TiPtSi (F-43m) by PET-MAD-S 1.6 (machine-learned potential) → volume per atom 16.8 Å³ per atom
scheelite-type CaMoO4 by PET-MAD-S 1.6 (machine-learned potential) → volume per atom 13.0 Å³ per atom [lab value: volume = 12.99 Å³/atom (298 K, diffraction)]
gamma-CuI (#216), at 0.5 GPa by PET-OMAD-S (machine-learned potential) → volume per atom 26.2 Å³ per atom [lab value: CuI (F-43m) at ambient pressure: volume = 29.08 Å³/atom (diffraction)]
CaZnAl4 (F-43m) by PET-OMAD-S (machine-learned potential) → volume per atom 19.2 Å³ per atom
Na2NiSnTe4 (#82) by GAM (remark: doubtful: it relaxed to a cell whose proportions differ from the given one's by over 8%) → volume per atom 35.0 Å³ per atom
BeZnS2 (#31) by r2SCAN meta-GGA → volume per atom 16.8 Å³ per atom
Hf3Zr2TiSn2 (#69) by PET-OMat-S (machine-learned potential) → volume per atom 21.4 Å³ per atom
ordered InAs0.4Sb0.6 (#166) by HSE12 → volume per atom 25.8 Å³ per atom
ordered ZrSe1.5Te0.5 (#156) by BEEF-vdW → volume per atom 29.1 Å³ per atom
Y3LuAl4 (#229) by HSE06 hybrid DFT → volume per atom 22.9 Å³ per atom
Zr2Te4SeS (Pm) by DFT-LDA → volume per atom 25.2 Å³ per atom
ordered LaIn0.5Al0.5 (#123) by SCAN → volume per atom 29.1 Å³ per atom